Computed values

DFT-r2SCAN gives Ti2SiGeO8 (space group I-4m2) a density of 4.439 g/cm³, an avg. NN distance r_NN of 1.729 Å, a lattice parameter a of 6.317 Å, a c-axis lattice parameter of 6.084 Å and an average Ti-site bond length (8 nearest neighbors) of 2.111 Å.

PET-OMat-S (machine-learned potential) predicts that Hg2MgS2Se (space group Cmc2_1, orthorhombic) has an atomic volume of 26.8 Å3/atom.

r²SCAN+rVV10 gives GeScSbTe4 (space group Cm, monoclinic) a calculated VBM–CBM gap of 0.00 eV.

revTPSS predicts that RuNb3Zr (space group R3m, rhombohedral) has a N(E) within ~0.2 eV of E_F of 0.918 states/eV per atom.

DFT (LDA) gives ordered Zn0.5Cd0.5Te (space group P-4m2, tetragonal) (+1.5% strain applied along the [110] axis) an effective mass of electrons of 0.06 m_0.

In the lab, C2H5NO2 (P31) at ambient pressure shows an optical gap of 4.86 eV (UV-vis transmission). HSE06+D3 predicts that γ-glycine (C2H5NO2) (at 4 gigapascals) has a calculated VBM–CBM gap of 6.82 eV.

DFT-r2SCAN gives Ga3Al3P4N2 (space group P3m1) (-1.2% biaxial strain in the (11-20) plane) a calculated VBM–CBM gap of 0.32 eV.

DFT (LDA) predicts that GaNa4Cl5 (space group C2/m, monoclinic) (under biaxial strain of -1% in the (001) plane) has a calculated lowest direct band-gap energy E_dir of 3.859 eV.

MGGAC gives Ga2HfF8 (space group C2/m, monoclinic) a calculated lowest direct band-gap energy E_dir of 5.000 eV.

Experiment gives unstrained CaMoO4 (tetragonal scheelite, I41/a) a band gap of 4.5 eV (single crystal, optical absorption). vdW-DF2 predicts that scheelite-type calcium molybdate (+6.75% shear, axes [110] and [001]) has a calculated VBM–CBM gap of 3.16 eV.

DFT-r2SCAN gives Ru3Ti5 (space group Im-3m, cubic) a N(E) within ~0.2 eV of E_F of 0.548 states/eV per atom, an electron spin polarization in an energy window around E_F of 16.42 %, a Voigt–Reuss–Hill shear modulus of 88.12 GPa, a VRH-averaged elastic modulus E of 229.0 GPa, a second-order elastic constant C11 of 338.0 GPa and a second-order elastic constant C12 of 116.7 GPa.

DFT-PBEsol predicts that CdRb2SiTe4 (space group I-42m, tetragonal) has a second-order elastic constant C33 of 50.34 GPa, a second-order elastic constant C44 of 6.79 GPa, a ν_VRH of 0.289, a polycrystalline P-wave velocity of 2.465 km s⁻¹, a S-wave velocity of the polycrystalline material of 1.343 km s⁻¹ and a θ_D from the mean sound velocity of 137.8 K.